DFT results

crystal, symmetry, case, functional, remark, calculated VBM–CBM gap [eV], experiment
Co₄RuSi₅, "Cmmm, orthorhombic", -, LDA (VWN), -, 0.00, -
HfMn₂TeO₈, "Cmmm, orthorhombic", spins antiparallel between neighbouring (001) planes, mBEEF, -, 1.34, -
Au₃CuNi₂Pt₆Rh₄, "P1, triclinic", -, HISS, -, 0.00, -
La₃S₄, "Cmmm, orthorhombic", -, HSE06, -, 0.00, -
ScGaB₂N₄, "I4̄m2, tetragonal", -, r2SCAN, -, 0.98, -
PdCo₂IrSi₄, "Pmmm, orthorhombic", -, LDA, -, 0.00, -
Bi₂ZrSb, "Cmc2₁, orthorhombic", -, HSE06, -, 0.00, -
Pd₅Mn, "Amm2, orthorhombic", "+1.5% [100] uniaxial strain, lateral dimensions fixed", PBEsol+DMFT, -, 0.00, -
Pb2BiI, R-3m, -, CAM-B3LYP, doubtful: it relaxed to a cell whose proportions differ from the given one's by over 8%, 1.23, -
WTeO6, P6/mmm, "+2.4% biaxial strain in the (11-20) plane, other dimensions held", r2SCAN, doubtful: the gap is so narrow that the bands may be crossed or inverted, 0.10, -
Hg₃MgSe₃Te, "Amm2, orthorhombic", -, HSE06, -, 0.41, -
wurtzite indium monoarsenide, "P6₃mc, hexagonal", (101̄0) in-plane biaxial strain of -0.8%, r2SCAN, -, 0.17, "InAs (wurtzite, P63mc): band gap 0.44 eV (nanostructure, 300 K, polarized photocurrent spectroscopy)"
Pb2Lu2O5, P4/mmm, on the lattice of Ba2Lu2O5, SOGGA, -, 0.44, -
C₁₄H₂₄N₂NiO₁₅P₄, "C2/c, monoclinic", (001) in-plane biaxial strain of -2%, rVV10, -, 2.01, -
LaZrPd6, P4/mmm, "+1.5% uniaxial strain along [100], other dimensions held", HSE06, -, 0.00, -
C₅H₁₀N₂O₂, "C2/c, monoclinic", -, r²SCANh, -, 6.56, -
C₅H₅BO₄, "P2₁/c, monoclinic", -, HSE06+D3(BJ), -, 3.71, -
Cu₂Ag₂Co₃, "Cm, monoclinic", under an applied pressure of 10 GPa, PBEsol, -, 0.00, -
Zr₃HfSe₁₂, "Cm, monoclinic", -, r²SCANh, -, 1.19, -
Ga₃NiLa, "I4mm, tetragonal", uniaxial [001] strain of +1.5%, HSE06, -, 0.00, -
La4GeSi3, Pmm2, -, r²SCAN+SOC, -, 0.00, -
scheelite-type BaMoO4, I41/a, -3% biaxial strain in the (001) plane, HSE06, -, 5.77, "unstrained BaMoO4 (scheelite, I41/a): optical gap 4.47 eV (powder, ball-milled 30 min at 850 rpm, crystallite size 27 nm, UV-Vis absorption)"
Pt₆TaMg, "P4/mmm, tetragonal", -, r2SCAN, -, 0.00, -
Fe2ClI5, Amm2, -, HSE06, -, 0.00, -
Mg2C3, Pnnm, -1% biaxial strain in the (001) plane, r²SCANh, -, 2.65, -
C18H12N2O2, P-1, -, SCC-DFTB+LJ (tight binding), -, 1.57, "C18H12N2O2 (P-1): optical gap 2.1 eV (film, UV-Vis absorption onset)"
C₄H₅N₃Se₅, "P1̄, triclinic", -, HISS, -, 1.74, -
SiCl₃, "R3̄, rhombohedral", -, HSE06+D3, -, 6.40, -
HgSb₂SeSCl₂, "Cm, monoclinic", (100) in-plane biaxial strain of +2%, GW (G₀W₀@HSE06), -, 2.40, -
gamma-Si3N4, Fd-3m, "+1.6% uniaxial strain along [110], other dimensions held", GFN1-xTB (tight binding), -, 4.31, unstrained Si3N4 (Fd-3m): band gap 5.05 eV
Ni7Sb, Fm-3m, -, GAM, -, 0.00, -
MgZn7O8, P3m1, -, LDA, -, 1.20, -